[r2SCAN] Hf2Pd (space group I4/mmm): volume = 19.3 Å³/atom; vs observed: volume 19.48 Å³/atom (diffraction)
[r2SCAN] CaCd3O4 (space group Imm2): volume = 15.5 Å³/atom
[r2SCAN] PdIrO4 (space group P2/m): volume = 10.7 Å³/atom
[HSE06+D3] BrF5 (space group Cmc21): volume = 16.0 Å³/atom
[r2SCAN+rVV10] HoBr2F (space group P6_3/mmc): volume = 23.2 Å³/atom
[r2SCAN] ThScSn (space group P6_3/mmc): volume = 26.0 Å³/atom
[r2SCAN] NdFe4Co (space group P-6m2): volume = 15.3 Å³/atom
[r2SCAN+rVV10] KCuHfS3 (space group Cmcm): volume = 20.8 Å³/atom